A neutral aluminum monovacancy (V_Al) in SrAl2As2 [R-3m] (calculated in a cell of 35 atoms) was studied in EV93, where its calculated max. energy gap near EF equals 0.528 eV and its calculated HOMO-LUMO gap equals 0.000 eV. Experiment gives undoped CdSiAs2 (chalcopyrite, I-42d) a band gap of 1.6 eV (298 K). A molybdenum-for-cadmium substitution (Mo_Cd) in chalcopyrite CdSiAs2 (with 10% molybdenum) was studied in DD-PBE0, where its calculated max. energy gap near EF equals 0.582 eV and its calculated HOMO-LUMO gap equals 0.582 eV. Se substituting for P (site 2 of 5) in In4Ga2P5As [Cm] (1 in 15) was studied in LDA, where its calculated max. energy gap near EF equals 0.314 eV and its calculated HOMO-LUMO gap equals 0.000 eV. A neutral niobium monovacancy (V_Nb) in Ba3MnNb2O9 [P-3m1] (calculated in a cell of 30 atoms) was studied in r2SCAN+rVV10, where its calculated max. energy gap near EF equals 1.865 eV and its calculated HOMO-LUMO gap equals 0.000 eV. Cs4CdNi3F12 [R-3m] was studied in r2SCAN, where its calculated max. energy gap near EF equals 3.007 eV and its calculated HOMO-LUMO gap equals 3.007 eV. As measured, undoped ZnS (2H, P63mc) has a band gap of 3.91 eV (2 K, gap at Gamma). A hafnium-for-zinc substitution (Hf_Zn) in wurtzite ZnS (substitution level 1/18) was studied in r2SCAN+D3(BJ) (remark: doubtful: the moment doesn't fit the electron count, so bands are partly filled on this k-mesh), where its calculated max. energy gap near EF equals 2.700 eV and its calculated HOMO-LUMO gap equals 0.000 eV. A bismuth-for-mercury substitution (Bi_Hg) in Cd3HgS2Te2 [Amm2] (substitution level 1/4) was studied in r2SCAN+D3(BJ), where its calculated max. energy gap near EF equals 0.907 eV and its calculated HOMO-LUMO gap equals 0.000 eV. Within PBEsol, an aluminum-for-zinc substitution (Al_Zn) (site 2 of 5) in MgZn5Te6 [P3m1] (substitution level 1/15) (remark: doubtful) is found to have a calculated max. energy gap near EF of 0.959 eV. Within HSE06, a neutral potassium-on-silver antisite defect (K_Ag) in KAg2FeV2O8 [P-3] (calculated in a cell of 42 atoms) (remark: not the ground state) is found to have a calculated max. energy gap near EF of 3.146 eV, a calculated HOMO-LUMO gap of 3.146 eV, a total spin moment ms of the cell of 15 μB and a maximum local spin moment of 4.178 μB. Within PBEsol, a sodium-for-strontium substitution (Na_Sr) in LiSrBi [Pnma] (substitution level 1/8) is found to have a calculated max. energy gap near EF of 0.563 eV and a calculated HOMO-LUMO gap of 0.000 eV. Within DD-r2SCANH, Ir substituting for Si in thortveitite (Sc2Si2O7) [C2/m] (1 in 8) is found to have a calculated max. energy gap near EF of 4.263 eV, a calculated HOMO-LUMO gap of 4.263 eV, a total spin moment ms of the cell of 1 μB and a maximum local spin moment of 0.506 μB. When undoped SiO2 (phase not stated) is measured, the band gap is 9.0 eV (300 K). A neutral silicon monovacancy (V_Si) (site 1 of 2) in SiO2 [Pmma] (calculated in a cell of 36 atoms) was studied in HSE06, where its calculated max. energy gap near EF equals 3.345 eV, its calculated HOMO-LUMO gap equals 0.440 eV, its total spin moment ms of the cell equals 4 μB and its maximum local spin moment equals 0.794 μB. In the lab, undoped Hf3N4 (I-43d) shows a band gap of 2.05 eV (soft X-ray absorption and emission spectroscopy). Within TPSSh, Mo substituting for Hf in cubic Hf3N4 [I-43d] (1 in 12) (remark: doubtful) is found to have a calculated max. energy gap near EF of 0.488 eV. Measurements on undoped KCuHfS3 (Cmcm) find a band gap of 1.7 eV (powder, diffuse reflectance). Within HSE06, a niobium-for-hafnium substitution (Nb_Hf) in KCuHfS3 [Cmcm] (substitution level 1/6) is found to have a calculated max. energy gap near EF of 1.295 eV, a calculated HOMO-LUMO gap of 1.295 eV, a total spin moment ms of the cell of 1 μB and a maximum local spin moment of 0.723 μB. Within HSE06, Na5InS4 [P21/m] is found to have a calculated max. energy gap near EF of 3.085 eV and a calculated HOMO-LUMO gap of 3.085 eV. Within GFN1-xTB (tight binding), a neutral tin-on-silicon antisite defect (Sn_Si) (site 3 of 4) in SnSi7Ge8 [Amm2] (calculated in a cell of 48 atoms) is found to have a calculated max. energy gap near EF of 0.240 eV and a calculated HOMO-LUMO gap of 0.240 eV.